trigonal KLiTe₂Zn (P3m1) by DFT-r2SCAN -> formation energy -1.0 eV/atom
zinc-blende CdO, 3 GPa by DFT-HSE06 -> calculated smallest direct gap 1.006 eV; vs experimental value: CdO (Fm-3m) at ambient pressure: smallest direct gap = 2.35 eV (295 K)
zinc-blende GaAs (F-43m), +2.25% shear strain between [110] and [001] by r2SCANh -> calculated band gap 1.5 eV; vs experimental value: unstrained GaAs (sphalerite, F-43m): band gap = 1.43 eV (at Γ)
Hg3As2I2 (C2/m), at 2 GPa by MACE-MPA-0+D3(BJ) (machine-learned potential) -> volume 29 Å³/atom
tetragonal Ni₃Sc₂Y (P4/mmm) by DFT-r2SCAN -> formation energy -0.4 eV/atom
Ru2AgGa4 (I4/mmm) by r2SCAN+SOC -> density of states within about 0.2 eV of the Fermi level 0.413 states/eV per atom
LaPd4Al3 (R-3m) by DFT-PBEsol -> density of states within about 0.2 eV of the Fermi level 0.519 states/eV per atom, shear modulus (Hill average) 44.49 GPa, Young's modulus (Hill average) 118.4 GPa, elastic constant C11 198.3 GPa, elastic constant C12 103.1 GPa, elastic constant C13 76.23 GPa
PdP2 (C2/c), -1.6% uniaxial strain along [001] by DFT-HSE06 -> calculated smallest direct gap 1.529 eV, energy relative to the unstrained cell 4.298 meV/atom, uniaxial stress, positive in tension -5.098 GPa
tetragonal Ag₂NbZr₃ (P4/mmm) by AM05 -> density of states within about 0.2 eV of the Fermi level 1.094 states/eV per atom
tetragonal Cu₂O₂Sr (I4₁/amd), -1% [001] uniaxial strain by rigid-ion Morse (force field) (remark: doubtful: it relaxed to a cell whose proportions differ from the given one's by over 8%) -> volume 14 Å³/atom
trigonal Rh₂Ru₇ (P-31m) by MACE-MPA-0 (machine-learned potential) (remark: without LO-TO splitting) -> highest zone-center phonon frequency 195 cm-1
hexagonal AuSnY (P6₃mc) by DFT-PBEsol -> density of states within about 0.2 eV of the Fermi level 0.192 states/eV per atom
delafossite CuO₂Sc (R-3m), ε_biax = +1.5% in the (11-20) plane by rigid-ion Morse (force field) -> volume 13 Å³/atom; vs experimental value: unstrained CuO2Sc (R-3m): volume = 12.75 Å³/atom (diffraction)
cubic InIrLiNb (F-43m) by mBJ -> calculated band gap 0.5 eV
orthorhombic C₂HfN₂Ti₃ (Cmmm) by r2SCAN-L -> formation energy -1.5 eV/atom
orthorhombic C₂N₂NbTi₃ (Cmmm) by r2SCAN-L -> density of states within about 0.2 eV of the Fermi level 0.380 states/eV per atom
cubic AsCs₂F₆Rb (Fm-3m), +1.6% [110] uniaxial strain by HSE06+BSE -> binding energy of the lowest direct exciton 1.444 eV, energy of the lowest bright exciton 4.360 eV, refractive index at 589 nm with excitons 1.665
Y2Mn3NiGe4 (C222) by PET-OMat-S (machine-learned potential) -> transverse speed of sound in a polycrystal 2.773 km/s, elastic Debye temperature 359.2 K
monoclinic O₄TeZn (P2/c), 4 GPa by PET-OMat-S+D3(BJ) (machine-learned potential) -> lowest optical phonon at the zone centre (negative if imaginary) 125.2 cm⁻¹
tetragonal Na₂O₄RbSb (I-42m), ε_biax = +2% in the (001) plane by HISS -> calculated band gap 5.3 eV
AlB2N3 (P3m1), -0.5% uniaxial strain along [11-20] by M06-2X -> calculated smallest direct gap 8.736 eV
SiGe (P3m1), +4.5% biaxial strain in the (0001) plane by rVV10+SOC -> calculated band gap 0.0 eV; vs experimental value: Si0.5Ge0.5 (alloy, amorphous): optical gap = 1.45 eV (film, hydrogenated a-Si,Ge:H, about 50 at.% Ge, glow discharge, Tauc plot)
trigonal Sc₃SeTe₂ (P-3m1), -3% [0001] uniaxial strain by DFT-PBEsol -> calculated band gap 0.0 eV
B19 AuTi martensite, ε_biax = +1.5% in the (001) plane by PET-OMat-S (machine-learned potential) -> volume 17 Å³/atom; vs experimental value: unstrained AuTi (Pm-3m): volume = 17.23 Å³/atom (diffraction)